First-principles data

When cubic spinel Zn2GeO4 (#227) is calculated with r2SCAN, the mass density is 6.148 g/cm³, the average nearest-neighbor distance ⟨dNN⟩ is 1.872 Å, the lattice parameter a is 8.329 Å and the mean interatomic distance between zinc and its 6 nearest neighbouring atoms is 2.094 Å. Measurements on Zn2GeO4 (R-3) find a density of 4.823 g/cm³.
We ran r2SCAN on intermetallic TaTi2 (#65) and found that its mass density is 8.836 g/cm³, its average nearest-neighbor distance ⟨dNN⟩ is 2.803 Å, its lattice parameter a is 4.585 Å, its cell parameter along the b axis is 13.62 Å, its cell parameter along the c axis is 3.331 Å and its Ti-site bond length averaged over the 8 nearest neighbours is 2.829 Å.
We ran r2SCAN on intermetallic Co2FeAl (#225) (-3% (001) biaxial strain) and found that its mass density is 7.557 g/cm³, its average nearest-neighbor distance ⟨dNN⟩ is 2.431 Å, its d_min(Al–first shell) is 2.431 Å, its maximum distance from Al to its first-shell neighbors is 2.431 Å and its strain component in the direction normal to (001) is 3.455 %.
We ran r2SCAN on CdMgSSe (#6) and found that its mass density is 3.999 g/cm³, its average nearest-neighbor distance ⟨dNN⟩ is 2.508 Å, its lattice parameter a is 6.791 Å, its cell parameter along the b axis is 4.188 Å, its cell parameter along the c axis is 7.236 Å and its ∠(a, c) of the conventional cell is 90.04 °.
We ran HSE06 on Fr2PI4Br (#107) and found that its mass density is 4.398 g/cm³, its average nearest-neighbor distance ⟨dNN⟩ is 2.982 Å, its lattice parameter a is 8.693 Å, its cell parameter along the c axis is 10.64 Å, its average distance from Br to the nearest atom is 2.251 Å and its average distance from I to the nearest atom is 2.803 Å.
When the magnesium lead tin telluride Mg2PbSnTe4 (#10) is calculated with PBEsol, the mass density is 6.300 g/cm³, the average nearest-neighbor distance ⟨dNN⟩ is 3.023 Å, the lattice parameter a is 7.540 Å, the cell parameter along the b axis is 4.350 Å, the cell parameter along the c axis is 7.541 Å and the ∠(a, c) of the conventional cell is 109.4 °.
We ran HSE06 on Mg2Hg2SeTe3 (P-4m2) and found that its mass density is 5.729 g/cm³, its average nearest-neighbor distance ⟨dNN⟩ is 2.759 Å, its lattice parameter a is 4.549 Å, its cell parameter along the c axis is 12.77 Å and its Hg-site bond length averaged over the 4 nearest neighbours is 2.767 Å.
We ran r2SCAN on Ca3SeSi2C (#65) and found that its mass density is 2.301 g/cm³, its average nearest-neighbor distance ⟨dNN⟩ is 2.368 Å, its lattice parameter a is 6.024 Å, its cell parameter along the b axis is 12.77 Å, its cell parameter along the c axis is 5.015 Å and its average distance from C to the nearest atom is 1.757 Å.
When RbOsF6 (R-3m) is calculated with HSE06, the mass density is 4.570 g/cm³, the average nearest-neighbor distance ⟨dNN⟩ is 2.024 Å, the lattice parameter a is 7.879 Å and the cell parameter along the c axis is 7.901 Å.
We ran r2SCAN+rVV10 on MoO2F2 (Pmc21) and found that its mass density is 2.810 g/cm³, its average nearest-neighbor distance ⟨dNN⟩ is 1.766 Å, its lattice parameter a is 6.381 Å, its cell parameter along the b axis is 3.944 Å, its cell parameter along the c axis is 7.792 Å and its Mo-site bond length averaged over the 4 nearest neighbours is 1.779 Å. As measured, MoO2F2 (phase not stated) has a density of 3.494 g/cm³ (298 K).
We ran r2SCAN on the lanthanum niobium oxide LaNbO4 (#13) and found that its mass density is 5.949 g/cm³, its average nearest-neighbor distance ⟨dNN⟩ is 1.995 Å, its lattice parameter a is 5.296 Å, its cell parameter along the b axis is 5.705 Å, its cell parameter along the c axis is 5.494 Å and its ∠(a, c) of the conventional cell is 95.77 °. As measured, LaNbO4 (monoclinic, C2/c) has a density of 5.906 g/cm³ (powder, X-ray density, XRD unit cell).
We ran PBEsol on MgCdAg2Sc2Te6 (P1) and found that its mass density is 5.050 g/cm³, its average nearest-neighbor distance ⟨dNN⟩ is 2.755 Å, its lattice parameter a is 7.804 Å, its cell parameter along the b axis is 7.824 Å, its cell parameter along the c axis is 7.885 Å and its mean interatomic distance between magnesium and its 4 nearest neighbouring atoms is 2.793 Å.
When K2Na2Cd4Bi3As (#107) is calculated with r2SCAN, the mass density is 5.812 g/cm³, the average nearest-neighbor distance ⟨dNN⟩ is 3.079 Å, the lattice parameter a is 6.703 Å, the cell parameter along the c axis is 16.22 Å, the mean interatomic distance between bismuth and its 4 nearest neighbouring atoms is 3.031 Å and the mean interatomic distance between arsenic and its 4 nearest neighbouring atoms is 2.833 Å.
When the copper silver indium sulfide CuAgIn2S4 (#82) is calculated with HSE06, the mass density is 4.755 g/cm³, the average nearest-neighbor distance ⟨dNN⟩ is 2.413 Å, the lattice parameter a is 5.708 Å, the cell parameter along the c axis is 11.35 Å, the mean interatomic distance between copper and its 4 nearest neighbouring atoms is 2.357 Å and the mean interatomic distance between silver and its 4 nearest neighbouring atoms is 2.558 Å.
When low-cristobalite AlPO4 (#20) is calculated with HSE06, the mass density is 2.140 g/cm³, the average nearest-neighbor distance ⟨dNN⟩ is 1.554 Å, the lattice parameter a is 7.249 Å, the cell parameter along the b axis is 7.263 Å, the cell parameter along the c axis is 7.190 Å and the shortest distance between aluminum and a neighbouring atom is 1.733 Å. Measurements on it find a density of 2.28 g/cm³ (orthorhombic (pseudotetragonal), calculated from X-ray cell) and a = 7.103, b = 7.096, c = 7.011 Å (orthorhombic alpha-cristobalite type, C2221 setting, powder XRD, on the paper's own axes).
We ran r2SCAN on Sc6Si2Te3Se (#5) and found that its mass density is 4.725 g/cm³, its average nearest-neighbor distance ⟨dNN⟩ is 2.744 Å, its lattice parameter a is 6.930 Å, its cell parameter along the b axis is 12.23 Å, its cell parameter along the c axis is 6.924 Å and its ∠(a, c) of the conventional cell is 109.3 °.
We ran r2SCAN on Hg5S4Se (#82) and found that its mass density is 7.526 g/cm³, its average nearest-neighbor distance ⟨dNN⟩ is 2.572 Å, its lattice parameter a is 9.448 Å, its cell parameter along the c axis is 5.983 Å and its Hg-site bond length averaged over the 4 nearest neighbours is 2.589 Å.
We ran HSE06 on the silver bismuth gallium selenide Ag2BiGaSe4 (#82) and found that its mass density is 5.882 g/cm³, its average nearest-neighbor distance ⟨dNN⟩ is 2.542 Å, its lattice parameter a is 6.152 Å, its cell parameter along the c axis is 12.09 Å and its Bi-site bond length averaged over the 4 nearest neighbours is 2.825 Å.
We ran r2SCAN on GeSe2 (#140) and found that its mass density is 5.667 g/cm³, its average nearest-neighbor distance ⟨dNN⟩ is 2.581 Å, its lattice parameter a is 6.177 Å, its cell parameter along the c axis is 7.084 Å and its Ge-site bond length averaged over the 8 nearest neighbours is 2.982 Å. When GeSe2 (amorphous) is measured, the density is 4.16 g/cm³ (293 K).
When intermetallic TaNb2Mo3 (#123) is calculated with r2SCAN, the mass density is 10.88 g/cm³, the average nearest-neighbor distance ⟨dNN⟩ is 2.785 Å, the lattice parameter a is 3.217 Å, the cell parameter along the c axis is 9.653 Å and the Nb-site bond length averaged over the 8 nearest neighbours is 2.786 Å.
When Ca4TiSiO8 (#65) is calculated with HSE06, the mass density is 3.787 g/cm³, the average nearest-neighbor distance ⟨dNN⟩ is 1.961 Å, the lattice parameter a is 5.194 Å, the cell parameter along the b axis is 11.85 Å, the cell parameter along the c axis is 5.190 Å and the mean interatomic distance between silicon and its 6 nearest neighbouring atoms is 1.786 Å.
When KZn2BS3Cl2 (#155) is calculated with r2SCAN, the mass density is 2.682 g/cm³, the average nearest-neighbor distance ⟨dNN⟩ is 2.173 Å, the lattice parameter a is 6.055 Å, the cell parameter along the c axis is 20.34 Å and the d_avg (S site to first-shell neighbours) is 1.808 Å.
We ran r2SCAN on Al2BNP2 (Cm) and found that its mass density is 2.793 g/cm³, its average nearest-neighbor distance ⟨dNN⟩ is 1.852 Å, its lattice parameter a is 11.20 Å, its cell parameter along the b axis is 3.370 Å, its cell parameter along the c axis is 4.871 Å and its ∠(a, c) of the conventional cell is 114.6 °.
When the titanium copper germanide TiCuGe (#189) is calculated with r2SCAN, the mass density is 7.090 g/cm³, the average nearest-neighbor distance ⟨dNN⟩ is 2.498 Å, the lattice parameter a is 6.277 Å, the cell parameter along the c axis is 3.790 Å and the Cu-site bond length averaged over the 4 nearest neighbours is 2.429 Å.
When Ba2PtAgN (P4/mmm) is calculated with r2SCAN, the mass density is 7.606 g/cm³, the average nearest-neighbor distance ⟨dNN⟩ is 2.623 Å, the lattice parameter a is 5.804 Å, the cell parameter along the c axis is 3.835 Å and the Pt-site bond length averaged over the 2 nearest neighbours is 1.917 Å.
We ran PBEsol on Cd5S3Se2 (#166) and found that its mass density is 6.554 g/cm³, its average nearest-neighbor distance ⟨dNN⟩ is 2.734 Å, its lattice parameter a is 3.876 Å, its cell parameter along the c axis is 47.67 Å and its Cd-site bond length averaged over the 6 nearest neighbours is 2.745 Å.
We ran r2SCAN on the lead iridium rhodium nitride Pb2IrRhN2 (#47) and found that its mass density is 10.89 g/cm³, its average nearest-neighbor distance ⟨dNN⟩ is 2.147 Å, its lattice parameter a is 3.697 Å, its cell parameter along the b axis is 3.722 Å, its cell parameter along the c axis is 8.175 Å and its Pb-site bond length averaged over the 4 nearest neighbours is 2.760 Å.
When the magnesium oxide MgO2 (#205) (-4.5% (001) biaxial strain) is calculated with HSE06, the mass density is 3.523 g/cm³, the average nearest-neighbor distance ⟨dNN⟩ is 1.634 Å, the d_min(O–first shell) is 1.449 Å, the maximum distance from O to its first-shell neighbors is 1.449 Å and the strain component in the direction normal to (001) is 3.072 %. In experiments on unstrained MgO2 (Pa-3), the density is 3.3 g/cm³.
We ran PBEsol on HfCdNAs (R-3m) and found that its mass density is 8.904 g/cm³, its average nearest-neighbor distance ⟨dNN⟩ is 2.464 Å, its lattice parameter a is 3.507 Å, its cell parameter along the c axis is 39.91 Å and its Hf-site bond length averaged over the 4 nearest neighbours is 2.106 Å.
We ran rVV10 on the tin titanium selenide SnTi2Se6 (#12) and found that its mass density is 5.111 g/cm³, its average nearest-neighbor distance ⟨dNN⟩ is 2.593 Å, its lattice parameter a is 12.56 Å, its cell parameter along the b axis is 3.701 Å, its cell parameter along the c axis is 10.66 Å and its ∠(a, c) of the conventional cell is 115.5 °.
When the lanthanum rhodium phosphide LaRh2P2 (#139) is calculated with r2SCAN, the mass density is 7.587 g/cm³, the average nearest-neighbor distance ⟨dNN⟩ is 2.523 Å, the lattice parameter a is 3.904 Å, the cell parameter along the c axis is 11.68 Å and the Rh-site bond length averaged over the 4 nearest neighbours is 2.355 Å.
When ZrPdAl (P63/mmc) is calculated with r2SCAN, the mass density is 7.044 g/cm³, the average nearest-neighbor distance ⟨dNN⟩ is 2.732 Å, the lattice parameter a is 4.644 Å, the cell parameter along the c axis is 5.670 Å and the Pd-site bond length averaged over the 11 nearest neighbours is 2.901 Å.